Compound; System; Functional; Remark; Highest optical phonon frequency at Γ [cm-1]; experiment
wolframite NiWO4; uniaxial ε_[100] = +3%, ε_⊥ = 0; DFT (r2SCAN); "not the ground state; without LO-TO splitting"; 856; unstrained NiWO4 (P2/c): highest zone-centre phonon = 887 cm⁻¹ (powder, Raman scattering)